First-principles data

In5P3AsSb [R3m]
functional: GFN1-xTB (tight binding)
V/N: 28.2 Å³/atom

Si2CrMo2N5 [R3m]
functional: PET-OMat-S (machine-learned potential)
remark: not the ground state
V/N: 9.0 Å³/atom

In2GaYN4 [Pm]
functional: r2SCAN
V/N: 15.0 Å³/atom

ScLuF6 [P2/m]
functional: PBEsol
remark: doubtful
V/N: 12.8 Å³/atom

MgSiN2 [P-6m2]
functional: r2SCAN
V/N: 9.7 Å³/atom

Pt [Fm-3m]
functional: PBEsol
V/N: 15.0 Å³/atom
observed: volume = 15.08 Å³/atom (diffraction)

BeZnSeTe [P3m1]
functional: PBE
V/N: 23.2 Å³/atom

pre-perovskite PbTiO3 [I4/m], +1.2% biaxial strain in the (001) plane
functional: SevenNet-l3i5 (machine-learned potential)
V/N: 15.6 Å³/atom
observed: unstrained PbTiO3 (I4/m): volume = 14.65 Å³/atom (293 K, diffraction)

Sn2NP [R-3m]
functional: rev-vdW-DF2
V/N: 18.6 Å³/atom

SeS2 [C2], C2 order with 67% unlike pairs
functional: LDA
V/N: 21.4 Å³/atom

BaAl2HfO6 [P4/mmm]
functional: PBE
V/N: 10.7 Å³/atom

Ag4CuAl5 [P-6m2], at 3 GPa
functional: EAM (force field)
remark: doubtful: it relaxed to a cell whose proportions differ from the given one's by over 8%
V/N: 15.9 Å³/atom

NbMoO5 [Amm2]
functional: CHGNet 0.3.0 (machine-learned potential)
V/N: 14.2 Å³/atom

WMoO6 [Cmmm]
functional: r2SCAN
V/N: 15.0 Å³/atom

W4CoAg [R-3m]
functional: PBEsol
V/N: 15.9 Å³/atom

Hg4SSeTe2 [P3m1]
functional: PBE
V/N: 32.8 Å³/atom